{"compound": "tetragonal Ti3Cu4", "space_group": "I4/mmm", "system": "-1% (001) biaxial strain", "method": "hybrid DFT (HSE06)", "atomic volume [A^3/atom]": 13.7, "observed": "unstrained Ti3Cu4 (I4/mmm): volume = 13.86 Å³/atom (diffraction)"}
{"compound": "rhombohedral Mg2CdZn2Se5", "space_group": "R3m", "method": "PET-OMat-S (machine-learned potential)", "Hill-averaged shear modulus GH [GPa]": 18.40, "E_VRH [GPa]": 48.93, "C11 [GPa]": 73.82, "C12 [GPa]": 36.68, "C13 [GPa]": 31.33, "C33 [GPa]": 85.16}
{"compound": "trigonal RbLiTeCl6", "space_group": "P312", "method": "r2SCAN+D3(BJ)", "formation energy per atom [eV atom⁻¹]": -1.43}
{"compound": "C15 SrPt2", "method": "hybrid DFT (HSE06)", "calculated energy band gap [eV]": 0.00, "observed": "band gap = 0 eV (C15, a metal, no gap)"}
{"compound": "In4HgSeTe2", "space_group": "P2/m", "method": "hybrid DFT (HSE06)", "remark": "without LO-TO splitting", "highest optical phonon frequency at Γ [1/cm]": 121}
{"compound": "Ti3NbAl2C2", "space_group": "P3m1", "method": "hybrid DFT (HSE06)", "formation energy per atom [eV atom⁻¹]": -0.83}
{"compound": "ZrHfSn", "space_group": "P4/nmm", "method": "SCAN", "density of electronic states g(E) within roughly 0.2 eV on either side of the Fermi level [states/eV per atom]": 0.701}
{"compound": "trigonal Ba2H2O2ClBr", "space_group": "P3m1", "method": "DFT (LDA)", "mean electronic dielectric constant ε∞": 2.962, "direction-averaged n(0)": 1.721, "refractive index difference ne − no": -0.016}